Computed values

BiSc2AlO6 (#146) / DFT-r2SCAN / density: 5.853 g/cm³ / mean distance to the nearest neighbour: 2.004 Å / lattice constant a: 5.356 Å / lattice constant c: 14.45 Å / mean distance from the Sc site to its first shell of neighbours: 2.106 Å
Ni / DFT-PBEsol / density: 9.372 g/cm³ / mean distance to the nearest neighbour: 2.450 Å / lattice constant a: 3.465 Å / mean distance from the Ni site to its 12 nearest neighbours: 2.450 Å; vs lab value: density 8.9 g/cm³ (fibre), a = 3.52 Å (fcc, 298 K)
α-GeS / rVV10 / density: 3.925 g/cm³ / mean distance to the nearest neighbour: 2.486 Å / lattice constant a: 10.78 Å / lattice constant b: 3.724 Å / lattice constant c: 4.413 Å / mean distance from the S site to its 3 nearest neighbours: 2.488 Å; vs lab value: density 4.24 g/cm³ (orthorhombic), a = 10.47, b = 3.64, c = 4.3 Å (295 K, on the paper's own axes)
ZrWPBr (#25) / DFT-PBE / density: 6.450 g/cm³ / mean distance to the nearest neighbour: 2.613 Å / lattice constant a: 3.386 Å / lattice constant b: 3.529 Å / lattice constant c: 8.315 Å / mean distance from the W site to its 4 nearest neighbours: 2.470 Å
GaS (Fm-3m) / PBE+D3(BJ) / density: 4.808 g/cm³ / mean distance to the nearest neighbour: 2.600 Å / lattice constant a: 5.200 Å / shortest distance from Ga to another atom: 2.600 Å; vs lab value: GaS (hexagonal, P63/mmc): density 3.75 g/cm³
Al5InGa2Sb2As6 (#6) / DFT-PBEsol / density: 4.502 g/cm³ / mean distance to the nearest neighbour: 2.491 Å / lattice constant a: 5.830 Å / lattice constant b: 4.136 Å / lattice constant c: 16.56 Å / β of the conventional cell: 90.18 °
2H-CuScO2 (#194) / DFT-PBEsol / density: 4.635 g/cm³ / mean distance to the nearest neighbour: 1.898 Å / lattice constant a: 3.199 Å / lattice constant c: 11.36 Å / mean distance from the Sc site to its 6 nearest neighbours: 2.106 Å; vs lab value: a = 3.216, c = 11.409 Å (11 K, diffraction)
AuInO2 (#123) / r2SCAN+D3(BJ) / density: 9.739 g/cm³ / mean distance to the nearest neighbour: 2.214 Å / lattice constant a: 4.112 Å / lattice constant c: 3.466 Å / mean distance from the In site to its 4 nearest neighbours: 2.056 Å